Pb₅C₄Ge in #119 (+1% biaxial strain in the (001) plane) was studied in r²SCAN, where its volume equals 21.4 Å^3/atom. Within PBEsol, Mg₂CdSe₃ in #36 is found to have a volume of 26.8 Å^3/atom. Within LDA, Ba₂AuCu in #38 is found to have a volume of 29.9 Å^3/atom. Within SOGGA11, In2AsSb in R-3m is found to have a volume of 25.8 Å^3/atom. Within r²SCAN, ZrVGe in #139 is found to have a volume of 16.9 Å^3/atom. Hg3CdSeTe3 in Pmm2 was studied in r²SCAN+SOC, where its volume equals 33.6 Å^3/atom. Within HSE06, SiSn in #51 (+2.4% biaxial strain in the (001) plane) is found to have a volume of 27.6 Å^3/atom. GaAl₂N₃ in #119 (at 3 GPa) was studied in r²SCAN, where its volume equals 10.6 Å^3/atom. ScGaCo₂ in #139 was studied in HSE06, where its volume equals 12.9 Å^3/atom. Cu₅Ge in #155 was studied in r²SCAN-L, where its volume equals 12.4 Å^3/atom. Mg₅TaO₆ in #12 was studied in MACE-MPA-0 (machine-learned potential), where its volume equals 10.1 Å^3/atom. Hf3Te in Pm-3n was studied in SCAN+rVV10, where its volume equals 20.6 Å^3/atom. Pb₂CdSn₂S₅ in #166 (-0.75% biaxial strain in the (0001) plane) was studied in r²SCANh, where its volume equals 24.3 Å^3/atom. Within PBEsol, SrPb₅Se₆ in #12 is found to have a volume of 28.7 Å^3/atom. Ti2HgI2Br2 in C2/m was studied in LDA, where its volume equals 26.9 Å^3/atom. Within HSE06, V2WMo in Fm-3m is found to have a volume of 14.2 Å^3/atom. Mg3ZnO4 in Pmm2 was studied in r²SCAN, where its volume equals 11.0 Å^3/atom. Cu2HgGeTe2SSe in Cm (+2.4% uniaxial strain along [001]) was studied in r²SCAN+SOC, where its volume equals 25.2 Å^3/atom. double perovskite Ba₂CdWO₆ in #225 was studied in PBEsol, where its volume equals 14.4 Å^3/atom. Within PBEsol, In₃Al₂As₅ in #119 is found to have a volume of 25.9 Å^3/atom. Pd₂Co₃In₃ in #189 was studied in PBEsol, where its volume equals 16.0 Å^3/atom. Within N12, Sc₂HfIn₃ in #123 is found to have a volume of 21.3 Å^3/atom. Au₂InAlS₂Se₂ in #5 was studied in r²SCAN, where its volume equals 24.9 Å^3/atom. Within r²SCAN+D3(BJ), K₂ThBr₆ in #162 (+1% uniaxial strain along [11-20]) is found to have a volume of 40.0 Å^3/atom. K2ScInO4 in P2/m was studied in LDA, where its volume equals 13.5 Å^3/atom. Within MEAM (force field), manganese (Mn) in #223 is found to have a volume of 12.6 Å^3/atom. When Mn (I-43m) is measured, the volume is 12.20 Å³/atom (diffraction). ScGaN₂ in #8 was studied in r²SCAN, where its volume equals 12.5 Å^3/atom. Within SOGGA, Fr₂CaH₄ in #139 is found to have a volume of 22.7 Å^3/atom. Within r²SCAN+SOC, Pb₃SnS₄ in #12 (+0.75% biaxial strain in the (001) plane) is found to have a volume of 26.1 Å^3/atom. Within r²SCAN, NbGeAs in #129 is found to have a volume of 17.0 Å^3/atom. Within r²SCAN, Ta2WMoC4 in P3m1 is found to have a volume of 11.0 Å^3/atom. Within SevenNet-0 (machine-learned potential), Y₂Pd₂O₅ in #84 is found to have a volume of 12.8 Å^3/atom.